First-principles data

| Formula | Symmetry | System | Method | Remark | Calculated energy band gap [eV] | measured |
|---|---|---|---|---|---|---|
| MgCuP | Pnma | +2% biaxial strain in the (100) plane | WC | doubtful: the gap is so narrow that the bands may be crossed or inverted | 0.1 | - |
| 6H-ZnS | P6_3mc | initialized in form 2 of P63mc | PBE0 | - | 4.2 | band gap = 3.84 eV (6H) |
| Zn3SnO4 | Cm | - | PBEsol | - | 0.7 | - |
| WTaS2Se2 | P-3m1 | - | PBE+D3(BJ) | - | 0.0 | - |
| anhydrite (CaSO4) | Cmcm | - | HSE06@PBE | - | 8.1 | - |
| ZnMg3O4 | Pm-3m | under 5 GPa | HSE06@PBE | - | 4.4 | - |
| TiZrO4 | C2/m | (010) biaxial strain, ε = +1.5% | PBEsol | - | 3.3 | unstrained TiZrO4 (alloy, Pbcn): band gap = 3.65 eV (diffuse reflectance at room temperature) |
| Ru2YP2 | I4/mmm | - | PBEsol | - | 0.0 | - |